Calculated properties

Crystal & Symmetry & Case & observed & Method & Remark & Result \\
\hline
orthorhombic Nb$_2$RuIrO$_8$ & Imm2 & +1.5% biaxial strain parallel to (001) & - & TM & - & density of states within about 0.4 eV of the Fermi energy 0.222 states/eV per atom; near-E$_F$ spin polarization -31.45 %; largest on-site spin moment 0.650 μ_B; strain energy 5.554 meV per atom; ⟨σ$_∥$⟩ (tension positive) 5.567 GPa \\
monoclinic WRe$_2$S$_2$Se$_4$ & Cm & - & - & HSE06+D3(BJ) & - & calculated band gap 0.71 eV \\
TlInSe & C2/m & +1.5% biaxial strain in the (001) plane & - & DFT (PBEsol) & - & calculated band gap 0.00 eV \\
tetragonal Pu$_2$InSi & P4/mmm & - & - & PET-OMat-S (machine-learned potential) & not the ground state & elastic modulus C$_{44}$ 59.65 GPa; highest zone-center phonon frequency of the computed cell 210.3 cm⁻¹; Poisson's ratio (Voigt–Reuss–Hill average) 0.347; polycrystalline P-wave velocity 2.749 km/s; transverse sound velocity v$_t$ of the polycrystalline aggregate 1.330 km/s; Debye characteristic temperature from elastic data 156.7 K \\
trigonal SrTaSbO$_6$ & P312 & - & - & HSE06 hybrid DFT & - & calculated lowest direct band-gap energy E$_{dir}$ 4.807 eV \\
cubic LaCuO$_3$ & Pm-3m & - & LaCuO3 (P4/mmm): volume 11.59 Å³/atom (diffraction) & r2SCAN meta-GGA & - & average volume per atom 11.3 Å³/atom \\
Ge5SiC4 & Cm & - & - & PET-MAD-S 1.6 (machine-learned potential) & without LO-TO splitting & maximum zone-center phonon frequency (no LO-TO splitting) 1067 cm⁻¹ \\
tetragonal LaPt$_2$Zn$_2$ & I4/mmm & - & - & r2SCAN meta-GGA & - & average volume per atom 19.4 Å³/atom \\
orthorhombic Zr$_3$Se & Cmcm & constrained to the Ti$_3$Se lattice & - & DFT (PBEsol) & - & density of states within about 0.2 eV of the Fermi energy 0.556 states/eV per atom; G$_H$ 92.49 GPa; VRH-averaged elastic modulus E 248.9 GPa; Poisson's ratio (Voigt–Reuss–Hill average) 0.346; polycrystalline P-wave velocity 6.508 km/s; transverse sound velocity v$_t$ of the polycrystalline aggregate 3.160 km/s \\
orthorhombic MoW$_2$Al$_6$ & C222 & at 6 GPa & - & WC & - & density of states within about 0.2 eV of the Fermi energy 0.691 states/eV per atom \\
rhombohedral InGaZnO$_4$ & R3m & -1.5% biaxial strain parallel to (11-20) & - & r2SCAN+D4 & doubtful & hole effective mass m$_h$* harmonically averaged over directions 1.262 m_e \\
orthorhombic NbWTa$_2$Te$_8$ & Pmm2 & - & - & r2SCAN+rVV10 & - & average volume per atom 27.1 Å³/atom \\